{"formula": "triclinic Cu16ZnGa15Se16S15I", "sg": "P1, triclinic", "xc": "Slack's formula on r2SCAN's elastic constants", "lattice thermal conductivity at 300 K from the Slack model [W/m·K]": 1.0}
{"formula": "monoclinic CaNiSi2O6", "sg": "C2/c, monoclinic", "measured": "volume = 10.89 Å³/atom (diffraction)", "xc": "r²SCAN", "atomic volume [Å³/atom]": 10.9}
{"formula": "trigonal KLa2SbTe2", "sg": "P-3m1, trigonal", "xc": "r2SCAN+rVV10", "magnetic moment per atom [Bohr magnetons per atom]": 0.00}
{"formula": "Ca2AgN", "sg": "Cmcm", "xc": "GGA-PBEsol", "atomic volume [Å³/atom]": 19.6}
{"formula": "rhombohedral LiAlNb2Se4Cl3", "sg": "R3, rhombohedral", "xc": "optB86b-vdW", "exfoliation energy (E_exf) [meV Å⁻²]": 12.3}
{"formula": "HfZnGa5P7", "sg": "C222", "case": "(101) surface", "xc": "r²SCAN", "remark": "on (101), C next to Hf, H to Hf and P", "r2SCAN CH4(g) dissociative chemisorption barrier [eV]": 0.49, "r²SCAN barrier height ΔE‡ for dissociating adsorbed CH4 [eV]": 1.13, "r²SCAN transition state energy for dissociative chemisorption of CH4 [eV]": 0.49}
{"formula": "cubic Ti3Os4Ge", "sg": "Im-3m, cubic", "xc": "GGA-PBEsol", "ρ [g cm⁻³]": 14.35, "formation energy ΔEcp relative to the most competing phases [meV atom⁻¹]": 18, "N(EF) [per eV per atom]": 0.09}
{"formula": "cubic KNa2BiTe3", "sg": "P213, cubic", "xc": "r²SCAN", "ρ [g cm⁻³]": 4.63, "formation energy ΔEcp relative to the most competing phases [meV atom⁻¹]": 41, "cohesive energy [eV per atom]": 2.59}
{"formula": "orthorhombic ScHf2Ge3 (001)", "sg": "Pnma, orthorhombic", "xc": "r²SCAN", "workfunction [eV]": 3.86}
{"formula": "monoclinic In(SeO4)(OH)", "sg": "P21/c, monoclinic", "case": "(001) face", "xc": "HSE06, as a correction to r2SCAN+rVV10", "HSE06 ionization potential [eV]": 9.28, "depth of the HSE06 conduction band edge below the vacuum level at the most stable surface [eV]": 4.75}
{"formula": "ZrTaRu2", "sg": "P4/mmm", "xc": "HSEsol", "atomic volume [Å³/atom]": 15.9}
{"formula": "triclinic Ge4Te3Se4", "sg": "P-1, triclinic", "xc": "r2SCAN+rVV10", "magnetic moment per atom [Bohr magnetons per atom]": 0.00}
{"formula": "tetragonal Rh2NbIn", "sg": "I4/mmm, tetragonal", "xc": "revTPSS", "magnetic moment per atom [Bohr magnetons per atom]": 0.00}
{"formula": "monoclinic K3BaSc4AsSe7", "sg": "Cm, monoclinic", "xc": "r²SCAN", "ρ [g cm⁻³]": 4.18, "formation energy ΔEcp relative to the most competing phases [meV atom⁻¹]": 64, "cohesive energy [eV per atom]": 4.42}
{"formula": "orthorhombic Y2CuO4 (111)", "sg": "Cmce, orthorhombic", "xc": "r2SCAN+U+rVV10", "specific surface energy [J m-2]": 1.49}
{"formula": "cubic Sr2Pd6Si", "sg": "Fm-3m, cubic", "xc": "r²SCAN", "atomic volume [Å³/atom]": 18.5}
{"formula": "bcc Au", "xc": "r²SCAN", "E_f [eV per atom]": 0.02}
{"formula": "cubic Ca3Y4F18", "sg": "I-43m, cubic", "xc": "r²SCAN", "atomic volume [Å³/atom]": 12.4}
{"formula": "rhombohedral CoOs3Si4", "sg": "R3, rhombohedral", "case": "dilute Sb dopant", "xc": "r²SCAN", "dissolution energy of antimony [eV]": 1.90, "antimony solution energy E_sol at saturation [eV]": 2.03, "Sb-induced volume change per dopant atom [Å3]": 9.2, "solution enthalpy difference (at saturation minus from the element) [eV]": 0.12}
{"formula": "monoclinic TaOCl2", "sg": "C2/m, monoclinic", "xc": "r2SCAN+rVV10", "calculated Eg^dir [eV]": 1.22}
{"formula": "Zr2PbN", "sg": "P63/mmc", "case": "(0001) surface", "xc": "r²SCAN", "specific surface energy [J m-2]": 1.24}
{"formula": "tetragonal Li2SrBr4 (210)", "sg": "P4122, tetragonal", "xc": "r²SCAN", "remark": "perhaps lowered by a distortion", "specific surface energy [J m-2]": 0.22}
{"formula": "rhombohedral Mg2InTaO6", "sg": "R3, rhombohedral", "xc": "r²SCAN", "bulk modulus K [GPa]": 169}
{"formula": "orthorhombic Y2Ge5", "sg": "Pmmn, orthorhombic", "xc": "r²SCAN", "ρ [g cm⁻³]": 6.10, "formation energy ΔEcp relative to the most competing phases [meV atom⁻¹]": 38, "cohesive energy [eV per atom]": 4.50, "N(EF) [per eV per atom]": 0.33}